Computed values

La2Zr2S7 [Fd-3m] / HSE06 / calculated density 4.184 g/cc / avg. NN distance rNN 2.616 Å / unit cell dimension a 12.95 Å / average S-site bond length (first coordination sphere) 2.610 Å
Ni2PtCoGe2 [#99] / r2SCAN (remark: doubtful: a missing or small moment may come from starting with too little spin, or none) / calculated density 11.17 g/cc / avg. NN distance rNN 2.348 Å / unit cell dimension a 3.548 Å / c lattice constant 6.102 Å / mean Co-site bond distance (CN = 13) 2.775 Å
Al3Ga4As3Sb4 [#160] / r2SCAN / calculated density 4.804 g/cc / avg. NN distance rNN 2.535 Å / unit cell dimension a 4.216 Å / c lattice constant 72.19 Å / mean As-site bond distance (CN = 4) 2.524 Å
C6Al2Cl10N2Te4 [#2] / r²SCAN+D3(BJ) / calculated density 2.838 g/cc / avg. NN distance rNN 1.819 Å / unit cell dimension a 6.445 Å / lattice constant b 8.514 Å / c lattice constant 11.19 Å / average Te-site bond length (first coordination sphere) 2.003 Å
ordered Zr0.75Ti0.25Se2 [#65] / HSE06 / calculated density 5.173 g/cc / avg. NN distance rNN 2.570 Å / unit cell dimension a 8.977 Å / lattice constant b 9.030 Å / c lattice constant 7.549 Å / mean Se-site bond distance (CN = 3) 2.637 Å
CsKReBr6 [F-43m] / PBEsol (remark: not the ground state) / calculated density 4.818 g/cc / avg. NN distance rNN 2.772 Å / unit cell dimension a 10.49 Å / mean Re-site bond distance (CN = 6) 2.504 Å
PbMoHf2 [#123] / r2SCAN / calculated density 13.49 g/cc / avg. NN distance rNN 2.943 Å / unit cell dimension a 3.530 Å / c lattice constant 6.522 Å / mean Pb-site bond distance (CN = 14) 3.227 Å
In4Al3As4Bi3 [#160] / r2SCAN / calculated density 5.812 g/cc / avg. NN distance rNN 2.630 Å / unit cell dimension a 4.376 Å / c lattice constant 75.82 Å / mean Bi-site bond distance (CN = 4) 2.795 Å
Pt5Gd2Si2 [#123] / PBEsol / calculated density 14.61 g/cc / avg. NN distance rNN 2.587 Å / unit cell dimension a 4.137 Å / c lattice constant 8.941 Å / average Gd-site bond length (first coordination sphere) 3.059 Å
C12H4N2Te2 [#2] / r²SCAN+D3(BJ) / calculated density 2.572 g/cc / avg. NN distance rNN 1.284 Å / unit cell dimension a 4.068 Å / lattice constant b 8.114 Å / c lattice constant 17.08 Å / mean Te-site bond distance (CN = 2) 2.045 Å
ordered In0.625Ga0.375P [#12] / r2SCAN / calculated density 5.557 g/cc / avg. NN distance rNN 2.604 Å / unit cell dimension a 13.12 Å / lattice constant b 7.595 Å / c lattice constant 6.548 Å / β angle of the conventional unit cell 109.3 deg
cadmium diphosphide [#160] / r²SCAN+rVV10 / calculated density 4.473 g/cc / avg. NN distance rNN 2.546 Å / unit cell dimension a 3.191 Å / c lattice constant 22.02 Å / mean Cd-site bond distance (CN = 12) 3.377 Å; vs expt.: CdP2 (α, Pna21): density = 4.19 g/cm³ (single crystal, directly measured density)
zirconium germanate [#166] / r2SCAN / calculated density 6.285 g/cc / avg. NN distance rNN 2.094 Å / unit cell dimension a 3.476 Å / c lattice constant 17.26 Å / mean Ge-site bond distance (CN = 8) 2.094 Å
Pb3ZnPt4Ce2 [#115] / PBEsol / calculated density 13.41 g/cc / avg. NN distance rNN 2.786 Å / unit cell dimension a 4.197 Å / c lattice constant 12.29 Å / average Pb-site bond length (first coordination sphere) 2.713 Å
In4Gd [#11] / PBEsol / calculated density 8.367 g/cc / avg. NN distance rNN 3.181 Å / unit cell dimension a 4.491 Å / lattice constant b 4.535 Å / c lattice constant 12.22 Å / β angle of the conventional unit cell 100.5 deg
AsFI2 [#8] / rev-vdW-DF2 / calculated density 4.631 g/cc / avg. NN distance rNN 2.308 Å / unit cell dimension a 6.023 Å / c lattice constant 4.068 Å / β angle of the conventional unit cell 132.3 deg / average I-site bond length (first coordination sphere) 2.795 Å
ZrPt8 [#139] / r2SCAN / calculated density 19.39 g/cc / avg. NN distance rNN 2.795 Å / unit cell dimension a 8.442 Å / c lattice constant 3.970 Å / mean Zr-site bond distance (CN = 12) 2.799 Å; vs expt.: a = 8.411, c = 3.96 Å (polycrystal, X-ray diffraction at room temperature)
NiAuRb2F6 [#225] / r2SCAN / calculated density 5.877 g/cc / avg. NN distance rNN 2.200 Å / unit cell dimension a 8.485 Å
Hf4CAs [#109] / r2SCAN / calculated density 11.29 g/cc / avg. NN distance rNN 2.299 Å / unit cell dimension a 8.036 Å / c lattice constant 7.297 Å / mean As-site bond distance (CN = 6) 2.597 Å
PuIn3 [Pm-3m] / PBEsol (remark: not the ground state) / calculated density 10.23 g/cc / avg. NN distance rNN 3.233 Å / unit cell dimension a 4.571 Å / mean In-site bond distance (CN = 12) 3.233 Å; vs expt.: density = 9.9 g/cm³ (partially ordered AuCu3 type, X-ray), a = 4.607 Å (partially ordered AuCu3 type)
Co2CuAl4 [R-3m] / r2SCAN / calculated density 5.313 g/cc / avg. NN distance rNN 2.403 Å / unit cell dimension a 4.048 Å / c lattice constant 19.12 Å / mean Co-site bond distance (CN = 11) 2.543 Å
PdSrCl6 [#148] / HSE06 / calculated density 3.188 g/cc / avg. NN distance rNN 2.395 Å / unit cell dimension a 6.420 Å / c lattice constant 17.81 Å / average Cl-site bond length (first coordination sphere) 2.312 Å
HfSeS4 [#10] / HSE06+D3 / calculated density 4.801 g/cc / avg. NN distance rNN 2.490 Å / unit cell dimension a 5.965 Å / lattice constant b 3.574 Å / c lattice constant 6.256 Å / β angle of the conventional unit cell 90.21 deg
TiWGe [P4/nmm] / r2SCAN / calculated density 10.42 g/cc / avg. NN distance rNN 2.596 Å / unit cell dimension a 3.718 Å / c lattice constant 7.019 Å / mean Ti-site bond distance (CN = 5) 2.653 Å